First-principles data

Q: What does MS2 give for SnInAu2Ni (P3m1, trigonal)?
A: The D(E) averaged from about 0.2 eV below to about 0.2 eV above EF is 0.417 states/eV per atom.

Q: What does PET-OMAD-S+D3(BJ) (machine-learned potential) give for Ge3Hf3N8 (P-6)?
A: The K0 is 130 GPa.

Q: What does DFT-PBEsol give for a two-dimensional structure of V2Se3Te (lattice fixed to that of Mo2Se3Te)?
A: The maximum local spin moment is 0.944 μ_B.

Task: estimate the DFT-PBEsol result for Hg3Cd3SSe5 (P3m1, trigonal).
Answer: average volume per atom 28.1 Å^3/atom

Task: estimate the PET-OMat-S (machine-learned potential) result for CrMoN2 (P3m1).
Answer: lowest zone-center optical phonon frequency (negative if imaginary) 105.2 cm⁻¹

In experiments on unstrained Al2SiO5 (Pnma), the volume is 10.35 Å³/atom (diffraction).
Task: estimate the DFT-PBEsol result for sillimanite (Al2SiO5) (Pnma) (+1.6% biaxial strain in the (100) plane).
Answer: average volume per atom 10.6 Å^3/atom

Q: What does DFT (LDA) give for MnPdSb (F-43m, cubic) (lattice fixed to that of NiMnSb)?
A: The theoretical energy gap is 0.00 eV.

Task: estimate the DFT-PBE result for Ni2PdPt3Fe2 (Pmm2, orthorhombic).
Answer: D(E) averaged from about 0.2 eV below to about 0.2 eV above EF 0.843 states/eV per atom, spin polarization around the Fermi energy -50.97 % and maximum local spin moment 3.146 μ_B

Q: What does DFT-PBEsol give for ZrCdPbTe4 (R3m, rhombohedral)?
A: The average volume per atom is 30.2 Å^3/atom.

Q: What does DFT-PBEsol give for SnBaN2C2S2Cl2 (Pm, monoclinic) (+1.6% equibiaxial strain in (001))?
A: The average volume per atom is 21.5 Å^3/atom.

Task: estimate the DFT-PBE result for cubic aluminum antimonide (-0.8% equibiaxial strain in (001)) (remark: doubtful: it includes the strain energy of another functional's geometry).
Answer: strain energy per atom 3.569 meV/atom

Task: estimate the MEAM (force field) result for MgAl3 (Cmmm).
Answer: average volume per atom 18.2 Å^3/atom

Task: estimate the DFT (LDA) result for Mo3Ti3Hf2N8 (Pm, monoclinic).
Answer: D(E) averaged from about 0.4 eV below to about 0.4 eV above EF 0.378 states/eV per atom

Task: estimate the DFT-PBEsol result for Ga4Ru3 (C2/m, monoclinic) (+0.5% equibiaxial strain in (100)).
Answer: longest center-to-vertex distance in the Ga coordination polyhedron 2.895 Å and ε⊥ (normal to the (100) plane) -0.717 %

Task: estimate the DFT-PBE result for Pt2GeSi (P4mm, tetragonal).
Answer: average volume per atom 15.8 Å^3/atom

Q: What does DFT-PBE give for SiSn (P3m1, trigonal) (+1% equibiaxial strain in (11-20))?
A: The D(E) averaged from about 0.2 eV below to about 0.2 eV above EF is 0.160 states/eV per atom, the strain energy per atom is 1.776 meV/atom and the average in-plane stress (tensile positive) is 1.009 GPa.

Q: What does PBE+D3(BJ) give for InGaZnO4 (IGZO) (R3m, rhombohedral)?
A: The average volume per atom is 12.1 Å^3/atom.

Task: estimate the PET-MAD-S 1.6 (machine-learned potential) result for Lu6AuCd (Pm-3).
Answer: heat of formation -0.19 eV atom⁻¹

When Sr2InTaO6 (P21/c) is measured, the band gap is 3.84 eV (powder, diffuse reflectance).
Task: estimate the HSE06@PBE result for Sr2InTaO6 (P21/c).
Answer: theoretical energy gap 6.00 eV

Q: What does PBE+D3(BJ) give for VWS4 (P-6m2, hexagonal) (+3% (10-10) biaxial strain, out-of-plane dimension fixed)?
A: The theoretical energy gap is 0.00 eV.

Task: estimate the r2SCAN+rVV10 result for InGaPSb (Cm).
Answer: average volume per atom 26.9 Å^3/atom

Task: estimate the DFT (LDA) result for Zr2V3N5 (R-3m).
Answer: magnetic moment per atom 0.00 μB/atom

Q: What does DFT (LDA) give for NbP (P63/mmc) (started as wurtzite)?
A: The average volume per atom is 18.8 Å^3/atom.

Q: What does PET-OMat-S (machine-learned potential) give for HgIr4Zr (F-43m, cubic) (remark: without LO-TO splitting)?
A: The highest-frequency Γ mode without LO–TO splitting is 254 cm⁻¹.